Simulation summary

Zr2S3Se, 2D form; HSEsol; ionization energy: 6.57 eV
RbKAl2F8 [Cmmm]; LDA; formation energy per atom: -3.59 eV/atom
MnSe [Fm-3m]; PBEsol (remark: not the ground state); elastic tensor component C12: 16.99 GPa; elastic tensor component C44: 27.70 GPa; largest on-site spin moment: 3.964 μ_B; Voigt-Reuss-Hill Poisson ratio ν_VRH: 0.226; longitudinal wave speed cL in a polycrystal: 4.143 km s⁻¹; polycrystalline transverse sound velocity: 2.464 km s⁻¹
2H-PbI2 [P-3m1], under biaxial strain of -1.5% in the (0001) plane; rev-vdW-DF2; frequency of the lowest Γ-point optical mode (negative values denote imaginary frequencies): 62.88 cm^-1
NiSb [Fm-3m]; r2SCAN; mean atomic volume: 17.8 Å³/atom [measured: NiSb (P63/mmc): volume 17.22 Å³/atom (diffraction)]
Pd3Cu [Cmmm]; PBEsol; lattice parameter along the a axis: 5.367 Å; lattice parameter b: 7.665 Å; cell parameter along the c axis: 2.706 Å; mass per unit volume: 11.42 g/cc; average nearest-neighbor distance ⟨dNN⟩: 2.683 Å; shortest bond length from Cu to its first coordination sphere: 2.683 Å
BaCl2 [P-3m1]; PBE+D3(BJ); mean atomic volume: 35.1 Å³/atom [measured: BaCl2 (Fm-3m): volume 32.95 Å³/atom (diffraction)]
WPb2 [P6222]; rev-vdW-DF2 (remark: doubtful); DOS at the Fermi level: 0.592 states/eV per atom
rock-salt TiN [Fm-3m]; PBE; DOS at the Fermi level: 0.425 states/eV per atom; avg. Fermi velocity vF: 7.064 10⁵ m/s
VSSe, 2D form; RPBE (remark: doubtful); total magnetic moment per atom: 0.27 μB per atom
Tl3BiF6 [Fm-3m]; PBE0; calculated energy gap: 3.45 eV
Mg3ZnSe4 [P4/mmm]; PBE+D3; electron effective mass m*: 0.24 m0
MnFePtNi5 [P4/mmm], -3% biaxial strain in the (100) plane, other dimensions held; PBEsol; average nearest-neighbor distance ⟨dNN⟩: 2.429 Å; shortest bond length from Mn to its first coordination sphere: 2.414 Å; longest Mn bond length in the first coordination shell: 2.498 Å
rutile-type ZrO2, under biaxial strain of -1.2% in the (100) plane; r2SCAN; elastic strain energy: 3.636 meV/atom; average in-plane stress (tensile positive): -3.609 GPa
CdHgSSe [P3m1]; Stillinger-Weber (force field) (remark: without LO-TO splitting); maximum zone-center phonon frequency (no LO-TO splitting): 357 cm^-1
InGaPSb [Pmm2]; LDA; mean atomic volume: 26.2 Å³/atom